When cubic Al<sub>3</sub>Lu [Pm-3m] (in the ScAl<sub>3</sub> lattice) is calculated with r2SCAN meta-GGA, the resistivity at 300 K is 5.4 μΩ cm. We ran DFT (PBEsol) on alpha-CW and found that its resistivity at 300 K is 11.1 μΩ cm. As measured, CW (P-6m2) has a resistivity of 19.2 μΩ cm (printed as conductivity). We ran DFT (PBEsol) on hexagonal LiPt [P-6m2] and found that its resistivity at 300 K is 4.3 μΩ cm. We ran DFT (PBEsol) on trigonal Al<sub>2</sub>Cu [P-3m1] and found that its resistivity at 300 K is 5.3 μΩ cm. Measurements on Al2Cu (body-centered tetragonal, I4/mcm) find a resistivity of 8 μΩ cm. When trigonal CTaW [P3m1] is calculated with DFT (PBEsol), the resistivity at 300 K is 10.7 μΩ cm. We ran r2SCAN meta-GGA on hexagonal AlTi [P-6m2] and found that its resistivity at 300 K is 44.6 μΩ cm. In experiments on AlTi (P4/mmm), the resistivity is 31 μΩ cm (295 K). When tetragonal ordered Hf<sub>0.5</sub>Ti<sub>0.25</sub>Zr<sub>0.25</sub>N [I-4m2] is calculated with r2SCAN meta-GGA, the resistivity at 300 K is 25.5 μΩ cm. We ran r2SCAN meta-GGA on trigonal CHfW [P3m1] (remark: doubtful) and found that its resistivity at 300 K is 90.0 μΩ cm. When tetragonal MoTaW<sub>2</sub> [P4/mmm] (in the TiTaW<sub>2</sub> lattice) is calculated with DFT (PBEsol), the resistivity at 300 K is 4.0 μΩ cm. When TiRuNiAl [P4mm] is calculated with DFT (PBEsol), the resistivity at 300 K is 20.4 μΩ cm. We ran r2SCAN meta-GGA on body-centered cubic K ([110] axis strained uniaxially by -2%) and found that its resistivity at 300 K is 3.6 μΩ cm. In the lab, unstrained K (Im-3m) shows a resistivity of 7.19 μΩ cm (electrical conductivity). When LuPd3 [Pm-3m] is calculated with DFT (PBEsol), the resistivity at 300 K is 10.6 μΩ cm. When MoTiN2 [P-6m2] is calculated with r2SCAN meta-GGA, the resistivity at 300 K is 96.1 μΩ cm. We ran DFT (PBEsol) on cubic Laves phase Al<sub>2</sub>Lu and found that its resistivity at 300 K is 25.3 μΩ cm. When Al (biaxially strained by +1.5% in the (001) plane) is calculated with r2SCAN meta-GGA (remark: doubtful: the k-mesh, or the interpolation on it, may be too coarse), the resistivity at 300 K is 2.3 μΩ cm. In the lab, unstrained Al (Fm-3m) shows a resistivity of 2.7 μΩ cm. We ran DFT (PBEsol) on Cu (biaxially strained by -2.25% in the (001) plane) and found that its resistivity at 300 K is 1.6 μΩ cm. In experiments on unstrained Cu (Fm-3m), the resistivity is 1.72 μΩ cm (bulk).